* BiBr in P-1: HSE06+D3(BJ) calculated largest gap near E_F 0.992 eV, calculated HOMO-LUMO energy gap ΔE_HL 0.992 eV; vs measured: BiBr (C2/m): band gap 0.26 eV (4.2 K, scanning tunnelling spectroscopy away from step edges)
* CdIn2SeTe3 in P1, triclinic, point defect V(In)^0 (site 1 of 2), cell size N_atoms = 35: DFT (r2SCAN) (remark: doubtful) calculated largest gap near E_F 0.524 eV